Q: What does MEAM (force field) give for nickel monoaluminide [R-3m] (+0.8% strain applied along the [1-100] axis)?
A: The volume per atom is 12.9 A^3/atom.
In the lab, unstrained NiAl (Pm-3m) shows a volume of 11.96 Å³/atom (diffraction).

Q: What does PET-OMat-S (machine-learned potential) give for ordered Sc0.5Ga0.5N [P3m1] (under 5 GPa pressure)?
A: The volume per atom is 12.8 A^3/atom.

Task: estimate the DFT (PBEsol) result for 2H-CuInO2 [P63/mmc] (+2% uniaxial strain along [0001]).
Answer: volume per atom 13.7 A^3/atom
When unstrained CuInO2 (R-3m) is measured, the volume is 13.60 Å³/atom (diffraction).

Task: estimate the WC result for AlBP2 [P3m1].
Answer: volume per atom 15.8 A^3/atom